compound & space group & method & C44 [GPa] & νH & polycrystalline P-wave velocity [km s⁻¹] & polycrystalline shear wave velocity [km s⁻¹] & Debye temperature from elastic constants [K] & observed \\
\hline
tetragonal FeCo2Ni9 & #123 & SevenNet-0 (machine-learned potential) & 94.92 & 0.347 & 5.580 & 2.702 & 407.2 & - \\
rock-salt ZnS & - & PBEsol & 54.31 & 0.282 & 5.759 & 3.173 & 419.9 & ZnS (F-43m): transverse speed of sound = 2.78 km/s (from the shear modulus and density); ZnS (phase not stated): Poisson's ratio = 0.29; ZnS (sphalerite, F-43m): longitudinal speed of sound = 5.38 km/s, Debye temperature = 310 K \\